Computed values

SevenNet-l3i5 (machine-learned potential) predicts that Sr3Pd3Ga2Sn in Imm2 has a V/N of 23.7 Å³/atom. r2SCAN+D3(BJ) predicts that alpha-carbon monoxide has a V/N of 19.9 Å³/atom. DFT-HSE06 gives Tl3SeO3F3 in R3m, #160 a V/N of 18.3 Å³/atom. DFT-r2SCAN gives PdSnS in Pca21, #29 a V/N of 19.6 Å³/atom. DFT-HSE06 predicts that Sn2BiScSe2S3 in Cm, #8 (ε_biax = +1.2% in the (001) plane) has a V/N of 27.6 Å³/atom. DFT-HSE06 gives InGa3Al3As7 in R3m a V/N of 23.7 Å³/atom. DFT-r2SCAN predicts that KMoOsO6 in P312, #149 has a V/N of 15.4 Å³/atom. MACE-MPA-0 (machine-learned potential) predicts that Hg2MnPN4 in Fmm2 (remark: doubtful: it relaxed to a cell whose proportions differ from the given one's by over 8%) has a V/N of 13.3 Å³/atom. SevenNet-l3i5+D3(BJ) (machine-learned potential) gives Zr2TiS4Se2 in P3m1 (+2% uniaxial strain along [11-20]) a V/N of 21.8 Å³/atom. DFT-PBEsol predicts that CsAuHgTe2 in Cmme, #67 has a V/N of 36.0 Å³/atom. DFT-HSE06 predicts that Pb3H4Br2 in P-3m1, #164 has a V/N of 22.7 Å³/atom. DFT-PBEsol gives Sr3Bi2 (tristrontium dibismuthide) in P-3m1, #164 a V/N of 39.2 Å³/atom. SevenNet-l3i5 (machine-learned potential) gives Hg3Be2Se3Te2 in R3m, #160 (pressurized to 4 GPa) a V/N of 21.9 Å³/atom. DFT-PBEsol gives Ag3In2 in P-3m1 a V/N of 20.5 Å³/atom. DFT-r2SCAN gives ordered MgP0.5Sb1.5 in Cmc21, #36 a V/N of 31.2 Å³/atom. DFT-PBEsol predicts that Tl2RuCl2Br4 in C2/m (-0.75% biaxial strain in the (010) plane) has a V/N of 26.8 Å³/atom. rVV10 gives thiourea (CH4N2S) in Pnma, #62 (pressurized to 2 GPa) a V/N of 9.5 Å³/atom. In experiments on CH4N2S (Pnma) at ambient pressure, the volume is 11.27 Å³/atom (diffraction). DFT-r2SCAN gives InGa2BP4 in Amm2, #38 a V/N of 19.3 Å³/atom. LAK predicts that α-tellurium dioxide in P41212, #92 (ε_biax = +1% in the (001) plane) has a V/N of 15.7 Å³/atom. When unstrained TeO2 (P41212) is measured, the volume is 14.70 Å³/atom (diffraction). SevenNet-0 (machine-learned potential) predicts that Ti6Fe5Al in Immm, #71 has a V/N of 13.4 Å³/atom. PET-MAD-S 1.6+D3(BJ) (machine-learned potential) gives HfS3 (hafnium trisulfide) in P21/m, #11 ([010] axis strained uniaxially by +0.5%) a V/N of 20.4 Å³/atom. HSE06+D3 gives C2N4O4S3 in C2/c, #15 (ε_biax = -2% in the (001) plane) a V/N of 15.3 Å³/atom. Measurements on unstrained C2N4O4S3 (C2/c) find a volume of 15.61 Å³/atom (293 K, diffraction). HISS gives ordered Ga0.5In0.5As0.75Sb0.25 in P3m1, #156 a V/N of 26.6 Å³/atom. PET-OMAD-S (machine-learned potential) gives BaAg2Ga in R-3m a V/N of 25.5 Å³/atom.